We ran HSE06 on L12 CoPt3 (-1.5% isotropic strain within the (001) plane) (remark: without LO-TO splitting) and found that its highest optical phonon frequency at Γ is 214 cm^-1. When Hf3TaC4 (Pmmm) is calculated with LDA, the D(E) averaged from about 0.2 eV below to about 0.2 eV above E_F is 0.202 states/eV per atom. When TiPtZn (Cmcm) is calculated with PBEsol, the speed of sound (longitudinal, polycrystalline) is 4.668 km/s, the polycrystalline transverse sound velocity is 2.177 km/s and the Debye temperature from elastic constants is 295.4 K. Experiment gives unstrained ZnIn2Se4 (alloy, I-42m) a smallest direct gap of 1.82 eV. When ZnIn2Se4 (P-42m) (+1% isotropic strain within the (001) plane) is calculated with HISS, the theoretical lowest direct bandgap is 2.221 eV, the total energy per atom referenced to zero strain is 1.023 meV atom⁻¹ and the mean biaxial stress (tension positive) is 0.585 GPa. We ran WC on Ba2ZnAsP (Ima2) (remark: doubtful) and found that its m_h* (harmonic average over directions) is 0.446 m₀. Experiment gives unstrained Bi2Se3 (quintuple-layer structure, R-3m) a band gap of 0.3 eV (ARPES). When rhombohedral Bi2Se3 (uniaxial strain ∥ [0001]: -4.5%, transverse dimensions constant) is calculated with r²SCAN+D3(BJ), the theoretical lowest direct bandgap is 0.366 eV. When BaCuSn (P6_3/mmc) is calculated with PBEsol (remark: without LO-TO splitting), the highest optical phonon frequency at Γ is 184 cm^-1. When CdHg2ZnTe4 (Pmm2) is calculated with PBEsol+D3, the ΔH_f is -0.15 eV atom⁻¹. We ran r2SCAN on KNaTl2I4 (P2/m) (uniaxial strain ε = +3% along [100]) and found that its theoretical lowest direct bandgap is 3.216 eV. When TaWCN (P-6m2) is calculated with TPSS, the mean atomic volume is 10.8 Å³/atom. When TiSnSeTe3 (P3m1) is calculated with rVV10, the lowest zone-center optical phonon frequency (negative if imaginary) is 14.89 cm^-1. We ran HSE06 on GeAs2Te4 (R-3m) and found that its theoretical lowest direct bandgap is 0.524 eV.